Simulation summary

PET-OMat-S (machine-learned potential) gives SnGeSi4O12 (C2) (ε_biax = +1% in the (001) plane) a mean atomic volume of 14.5 Å^3/atom.
MACE-MPA-0 (machine-learned potential) gives Hf3Nb2C5 (R-3m) a mean atomic volume of 12.1 Å^3/atom.
PBEsol predicts that MoB2 (P63/mmc) has a mean atomic volume of 9.0 Å^3/atom. Experiment gives MoB2 (P6/mmm) a volume of 8.14 Å³/atom (diffraction).
PW91 gives cubic perovskite PbZrO3 a mean atomic volume of 14.6 Å^3/atom. Experiment gives PbZrO3 (Pbam) a volume of 14.27 Å³/atom (100 K, diffraction).
PBE gives B2 ScPt a mean atomic volume of 18.0 Å^3/atom. In experiments on ScPt (Pm-3m), the volume is 17.48 Å³/atom (diffraction).
PBEsol predicts that TiMoRu3Ir3 (P4mm) has a mean atomic volume of 14.0 Å^3/atom.
PET-OMAD-S (machine-learned potential) predicts that YSc2AlN4 (P2/m) has a mean atomic volume of 11.4 Å^3/atom.
r2SCAN+D4 predicts that ordered InSe0.75S0.25 (P3m1) has a mean atomic volume of 29.0 Å^3/atom.
PET-OMat-S (machine-learned potential) predicts that Co2NiCu (I4/mmm) has a mean atomic volume of 11.1 Å^3/atom.
LDA predicts that Sn5GeSi10 (P2) (+2% biaxial strain in the (100) plane) has a mean atomic volume of 24.6 Å^3/atom.
PBE+D3(BJ) gives InS (P63/mmc) (started as NiAs type) a mean atomic volume of 22.0 Å^3/atom. In experiments on InS (Pnnm), the volume is 23.29 Å³/atom (diffraction).
PET-MAD-S 1.6 (machine-learned potential) gives TiWCP (R3m) (ε_biax = +1.2% in the (10-10) plane) a mean atomic volume of 12.9 Å^3/atom.
PBE gives VMn5P4 (Cmc21) a mean atomic volume of 12.3 Å^3/atom.
optB88-vdW gives ScGe2InTe5 (P3m1) (at 2 gigapascals) a mean atomic volume of 29.1 Å^3/atom.
PBEsol gives zinc-blende HfC (F-43m) a mean atomic volume of 15.8 Å^3/atom.
PBE predicts that Sr2ZnOsO6 (P4/mmm) has a mean atomic volume of 13.1 Å^3/atom.